Crystal & Symmetry & Case & Method & Remark & Result & expt. \\
\hline
Rb$_2$FeO$_3$ & Cmcm & - & r²SCAN+U & - & calculated smallest direct gap 1.16 eV & - \\
SrHgPb & P6$_3$/mmc & - & DFT (r2SCAN) & - & crystal density 8.55 g/cm^3; ΔE vs. competing phases 46 meV per atom; E$_{coh}$ per atom 2.24 eV atom⁻¹; electronic DOS g(E$_F$) 0.14 per eV per atom & - \\
YZnPb & P6$_3$/mmc & - & DFT (r2SCAN) & - & cell volume per atom 24.1 Å^3/atom & - \\
Hf7Sn3O20 & Pc & compare: mixture & LDA against the same mixture & - & ΔE$_{LDA}$ vs. competing-phase mixture 34 meV per atom & - \\
YbScAs$_2$ & R$\bar{3}$m & - & hybrid DFT (HSE06) & - & calculated bandgap 0.00 eV & - \\
BaSeO$_3$ & P2$_1$3 & - & DFT (PBE) & - & ΔE$_f$ -1.85 eV atom⁻¹ & BaSeO3 (P21/m): formation enthalpy = -1041 kJ/mol, or -2.157 eV per atom \\
LiEuHfF$_7$ & Cmcm & - & DFT (r2SCAN) & the magnetic order is undecided & total magnetic moment per atom 0.70 μB per atom & - \\
SrCa$_3$Cu & Cmcm & - & DFT (PBE) & - & crystal density 2.42 g/cm^3; E$_{coh}$ per atom 2.22 eV atom⁻¹; electronic DOS g(E$_F$) 0.79 per eV per atom & - \\
TaRu$_3$ & Pm$\bar{3}$m & - & DFT (r2SCAN) & - & total magnetic moment per atom 0.00 μB per atom & - \\
Rb$_2$SbBrCl$_4$ & P1 & - & DD-RSH-CAM with spin-orbit coupling & - & calculated bandgap 5.55 eV & - \\
Na$_3$AgS$_2$ & Ibam & - & r²SCAN+rVV10 & - & total magnetic moment per atom 0.00 μB per atom & - \\
O$_4$N$_3$H$_9$S$_2$ & P1 & no spin & r²SCAN+D4 & - & cell volume per atom 9.8 Å^3/atom & - \\